Simulation summary

According to DFT (PBEsol), Bi2FeAlO6 (space group R3) (+6.75% shear strain between [1-100] and [0001]) has a largest atomic spin magnetic moment of 3.943 μB, a strain energy per atom of 7.642 meV per atom and a σ_shear of 2.926 GPa. At the PBE+U level, Mn2Cr3FeO8 (space group R-3m) shows a largest atomic spin magnetic moment of 4.540 μB. According to DFT (LDA), rhombohedral Li2 Mg1 Mn3 O8 (space group R-3m) has a largest atomic spin magnetic moment of 2.615 μB. Measurements on Li2 Mg1 Mn3 O8 (cation-ordered cubic spinel, P4332) find an ordered moment of 3 μB (powder, for Mn, 1.8 K, SQUID magnetisation isotherm up to 7 T). At the DFT (PBE) level, rhombohedral Mg1 Ni14 Sr3 (space group R3m) shows a largest atomic spin magnetic moment of 0.480 μB. According to PBE+U, orthorhombic Cr1 F7 Mg1 Rb1 (space group Cmcm) has a largest atomic spin magnetic moment of 2.120 μB. According to DFT (PBE), NaFeF3 (space group Cmcm) (+0.5% biaxial strain in the (010) plane) has a largest atomic spin magnetic moment of 3.564 μB. Experimentally, NaFeF3 (Pnma) has an ordered moment of 4.25 μB (for Fe, at 2 K, by neutron diffraction, on a powder). According to r2SCAN+rVV10, InCrBr3 (space group P21/c) (-1% biaxial strain in the (001) plane) has a largest atomic spin magnetic moment of 3.784 μB. According to DFT (PBEsol), Ti3VO8 (space group Cmmm) has a largest atomic spin magnetic moment of 0.824 μB. According to PBE+U, orthorhombic Al1 Ba2 Fe1 O5 (space group Imma) has a largest atomic spin magnetic moment of 4.220 μB. According to hybrid DFT (HSE06), a sheet of GdLaBr6 (on the lattice of GdYBr6) has a largest atomic spin magnetic moment of 6.863 μB. At the DFT (PBE) level, monoclinic Cr1 F2 (space group P2_1/c) (uniaxial [100] strain of +0.75%) shows a largest atomic spin magnetic moment of 4.060 μB. Measurements on unstrained Cr1 F2 (P21/c) find an ordered moment of 3.96 μB (for Cr, 4.2 K). According to rSCAN, rhombohedral Cl3 V1 (space group R-3) (at a pressure of 6 GPa) has a largest atomic spin magnetic moment of 1.726 μB.